Cs2RbLaCl6 [#225] was studied in r2SCAN+rVV10 (remark: doubtful: it includes the strain energy of another functional's geometry), where its heat of formation equals -2.48 eV per atom. Within MACE-MPA-0 (machine-learned potential), FeCuZnAl [#99] (at 8 GPa) is found to have a cell volume per atom of 12.2 Å3/atom. Within optB88-vdW, HfTi4Se10 [P-3m1] (-1.2% biaxial strain in the (0001) plane) is found to have a mean density of states in a window of roughly ±0.4 eV centred on EF of 0.274 states/eV per atom, an energy relative to the unstrained structure of 2.842 meV/atom and an average in-plane stress (σxx + σyy)/2 (tensile > 0) of -1.666 GPa. Within PET-OMAD-S (machine-learned potential), ScCu6Al6 [Immm] (remark: without LO-TO splitting) is found to have a highest phonon wavenumber at q = 0 (without LO–TO splitting) of 357 cm^-1. ZrHfGe2S8 [#71] was studied in MACE-MPA-0 (machine-learned potential), where its lowest zone-centre optic mode frequency (negative when imaginary) equals 31.52 cm^-1. Within rSCAN, Cs3YBr6 [#225] (at 3 GPa) (remark: doubtful: the result may have an error that comes from the set-up or the analysis) is found to have an effective mass of electrons of 0.64 m₀. Within MACE-MPA-0 (machine-learned potential), K5AgS3 [#189] (remark: doubtful: the cell is unstable against strain in DFT) is found to have an elastic stiffness constant C11 of 29.29 GPa, an elastic stiffness constant C12 of 30.47 GPa, an elastic stiffness constant C13 of 2.33 GPa, an elastic stiffness constant C33 of 30.83 GPa and an elastic stiffness constant C44 of -11.54 GPa. In the lab, Si (Fd-3m) shows a volume of 20.02 Å³/atom (diffraction). hexagonal diamond Si [#194] was studied in GFN1-xTB (tight binding), where its cell volume per atom equals 22.0 Å3/atom.